DFT results

We ran harmonic transition-state theory on r2SCAN+rVV10//rev-vdW-DF2 on the reaction SiH3SiH2* → SiH3* + SiH2* on Si-terminated hexagonal MoSi2(10-11) (remark: the same calculation in rev-vdW-DF2 missed its lab check on barriers; further bonds break past the saddle) and found that its log10 of the backward rate constant in s⁻¹ (300 °C, per site at unit coverages) is 4.3.
We ran r2SCAN+rVV10 on m-phase ZrO₂ (P21/c) with a germanium content of 6.25% of all cations (in-plane cell vectors of the polar phase's (001) plane scaled by +3% biaxial strain, own orientation of lowest energy, one special quasi-random Zr₃₀Ge₂O₆₄ cell) and found that its mean Born effective charge of Ge is 4.37 e, its mean Born effective charge of Zr is 5.26 e and its mean Born effective charge of O is -2.60 e.
We ran PBEsol + Boltzmann transport with a constant mean free path on Ni2ZnGe (Fm-3m) (r2SCAN structure) (remark: the same calculation in r2SCAN missed its lab check) and found that its apparent carrier density from the size of the mean Hall coefficient at 295 K is 12.9 ×10²² cm⁻³ and its Hall mobility at 295 K per nm of mean free path is 0.673 cm²/(V s).
When the cyclo[CH(SiCl₃)CHCHCHCH] ring adsorbed on Si-terminated PtSi(011) (b < a < c setting) is calculated with rev-vdW-DF2 (remark: this method missed its lab check), the adsorption energy (negative if bound) is -2.15 eV and the formation energy (against HCl(g), SiH4(g), CH4(g) and H2(g)) is 1.29 eV.
We ran r2SCAN + Boltzmann transport with a constant mean free path on L10 TiGa (r2SCAN-relaxed structure) (remark: not checked against measurements) and found that its transverse orbital magnetoresistance Δρ/ρ (averaged over three axes, with field times mean free path at 100 T nm) is 0.51 %, its transverse orbital magnetoresistance Δρ/ρ (averaged over three axes, with field times mean free path at 1000 T nm) is 19 %, its longitudinal orbital magnetoresistance Δρ/ρ (averaged over three axes, with field times mean free path at 100 T nm) is 0.29 % and its longitudinal orbital magnetoresistance Δρ/ρ (averaged over three axes, with field times mean free path at 1000 T nm) is 8.1 %.
We ran r2SCAN+rVV10 on Zr dopant on the Hf site at the 180° (100) domain wall in orthorhombic Pca2_1 HfO₂ (with the tetragonal pattern reversed and the polar layers in register, charge 0, defect at (0, 0, 0) of the non-polar parent's cell, one defect per 51 Å² of wall, wall moving with oxygen crossing the cation plane) (remark: not checked against measurements) and found that its barrier for the wall to step through the defect (easier direction) is 0.084 eV, its barrier for the wall to step through the defect (harder direction) is 0.108 eV, its highest overall climb for the wall to pass the defect (easier direction) is 0.133 eV, its highest overall climb for the wall to pass the defect (harder direction) is 0.139 eV and its barrier for the same area of wall without the defect is 0.097 eV.
When AlH₂Br → AlHBr + H (gas phase) is calculated with CCSD(T)//ωB97X-D3(BJ) (remark: not checked against measurements), the bond dissociation energy at 0 K is 3.55 eV.
We ran ωB97X-D3(BJ) on the gas-phase silylation Ti(N(CH3)2)2Cl2 + SiH4 → Ti(N(CH3)2)(SiH3)Cl2 + HN(CH3)2 and found that its activation entropy at 298 K and 1 bar (from separated reactants, singlet path) is -151.2 J/(mol K) and its zero-point contribution to the activation enthalpy (from separated reactants, singlet path) is 1.7 kJ/mol.
We ran DFT (PBEsol) on NiAl intermetallic (Pm-3m) (isostructural with CsCl) and found that its volume is 12 Å³ per atom. In experiments on NiAl (Pm-3m), the volume is 11.96 Å³/atom (diffraction).
We ran r2SCAN+rVV10//rev-vdW-DF2 on the reaction Al(CH3)2Br* → Al(CH3)Br* + CH3* on Al/Sc-terminated Al3Sc(111) (remark: the same calculation in rev-vdW-DF2 missed its lab check) and found that its activation barrier from the adsorbed reactant is 0.39 eV and its energy of the transition state relative to the gas-phase reactant is -1.15 eV.
When the reaction As-As + H2O → As-OH + H-As of one molecule with one As-As bond in vitreous As₂Se₃ (at one 2.52 Å bond picked for a low transition state, with the attacked As bonded to 2 Se and 1 As, and the leaving As to 2 Se and 1 As at angles of 86° and 96° to the bond) is calculated with PBE0-D3(BJ) on r2SCAN+rVV10 geometries (remark: a learned potential made the glass), the calculated gap of the cell at Γ (before the molecule comes) is 2.62 eV, the calculated gap of the cell at Γ (with the molecule beside it, before it reacts) is 2.40 eV and the calculated gap of the cell at Γ (in the product) is 2.55 eV.
We ran r2SCAN with semicore states on a Zn atom (bonded to 4 O at 1.96 to 2.01 Å) in amorphous InGaZnO4 (cooled at 3 K/ps) (defect-free, quenched sample 7) (remark: such values missed their lab check; a learned potential made the glass) and found that its quadrupole coupling C_Q of ⁶⁷Zn is -17.7 MHz.